Computed values

When Ca6WMoO12 (R-3) is calculated with r2SCAN meta-GGA, the clamped-ion permittivity ε$_{∞}$ computed with the r2SCAN functional is 3.86.
We ran HSE06 hybrid DFT on NaYF4 (I41/amd) and found that its computed bandgap is 9.23 eV.
We ran HSE06 hybrid DFT on K2PdI2Br4 (No. 139) and found that its computed minimum vertical gap between the valence and conduction bands is 1.23 eV.
When monoclinic RbNaNiO$_{3}$ (C2/c) is calculated with r2SCAN meta-GGA, the formation energy is -1.26 eV per atom.
When monoclinic Ru$_{2}$ClF$_{5}$ (C2) is calculated with HSE06 hybrid DFT, the E$_{g}$^HSE06 is 1.82 eV.
We ran r2SCANh on tetragonal CsRbAgF$_{6}$ (I-4m2) and found that its computed minimum vertical gap between the valence and conduction bands is 1.67 eV and its crystallographic density D$_{x}$ is 4.22 g/cm³.
When 2H-NbS2 (P63/mmc) is calculated with r2SCAN meta-GGA, the S p-orbital weight at the Fermi level E$_{F}$ is 18 %.
In experiments on NdN (Fm-3m), the volume is 16.58 Å³/atom (diffraction). When NaCl-type NdN is calculated with r2SCAN meta-GGA, the cell volume per atom is 17.2 A^3/atom.
When triclinic Na$_{2}$NiIO$_{6}$ (P1) (double counting: following, kelvin: 600) is calculated with PBEsol+DMFT at 600 K, paramagnetic, the paramagnetic DFT+DMFT gap is 0.4 eV, the max. long-lived local moment m$_{z}$ (DMFT, PM phase) is 1.0 μB and the largest DMFT instantaneous local moment m$_{inst}$ along the spin quantisation axis is 1.35 μB.
When trigonal LiNdO$_{2}$ (P3m1) is calculated with r2SCAN meta-GGA, the formation energy is -2.89 eV per atom.
When orthorhombic Co$_{4}$Be$_{3}$As (Cmmm) is calculated with r2SCAN meta-GGA, the cell volume per atom is 9.3 A^3/atom.
We ran HSE06 hybrid DFT on tetragonal BaGa$_{2}$Te$_{4}$ (I-4) and found that its computed minimum vertical gap between the valence and conduction bands is 2.38 eV.
We ran r2SCAN+rVV10 on cubic Ce$_{3}$Au$_{3}$Bi$_{4}$ (I-43d) and found that its formation energy is -0.83 eV per atom.
When orthorhombic SiH$_{3}$I (Cmc2$_{1}$) is calculated with HSE06 hybrid DFT, the computed minimum vertical gap between the valence and conduction bands is 5.23 eV.
We ran r2SCAN+rVV10 on monoclinic Cs$_{5}$S$_{2}$Cl (P2$_{1}$/c) and found that its cell volume per atom is 39.8 A^3/atom.
We ran r2SCAN meta-GGA on tetragonal Ti$_{4}$Nb$_{13}$ (I4/m) (remark: the magnetic order is undecided) and found that its magnetic moment is 0.07 Bohr magnetons per atom.
When orthorhombic TiCoP (Pnma) is calculated with r2SCAN meta-GGA, the crystallographic density D$_{x}$ is 6.36 g/cm³, the energy relative to the most stable decomposition products is -153 meV atom⁻¹, the crystal binding energy relative to isolated atoms is 5.40 eV per atom and the electronic density of states at the Fermi level N(E$_{F}$) is 0.17 per eV per atom.
As measured, Tl3TaS4 (I-43m) has a band gap of 2.6 eV. When Tl3TaS4 (P-43m) is calculated with HSEsol, the computed bandgap is 1.57 eV.
When monoclinic Ge$_{3}$VO$_{7}$(OH) (Pm) is calculated with r2SCAN meta-GGA, the cell volume per atom is 9.0 A^3/atom.
We ran PBE force theorem, Monte Carlo on MnNi2Pt (P4/mmm) (transition: Curie) and found that its Curie temperature T$_{C}$ from force-theorem exchange parameters is 742 K.
Measurements on Cr2Te3 (P-31c) find a density of 7 g/cm³. We ran GGA-PBE on trigonal Cr$_{2}$Te$_{3}$ (P-31c) and found that its crystallographic density D$_{x}$ is 6.39 g/cm³, its energy relative to the most stable decomposition products is 1 meV atom⁻¹, its crystal binding energy relative to isolated atoms is 3.30 eV per atom and its electronic density of states at the Fermi level N(E$_{F}$) is 0.28 per eV per atom.
We ran HSE06 hybrid DFT on tetragonal Sr$_{2}$Fe$_{2}$OSe$_{2}$F$_{2}$ (I4/mmm) and found that its computed bandgap is 2.81 eV.
In experiments on GaTaO4 (P2/c), the band gap is 4.61 eV (powder, diffuse reflectance). When wolframite-type GaTaO4 (P2/c) is calculated with HSEsol, the computed bandgap is 5.22 eV.
When hexagonal Sr$_{3}$TcN$_{3}$ (P6$_{3}$/m) is calculated with GGA-PBEsol, the cell volume per atom is 19.5 A^3/atom.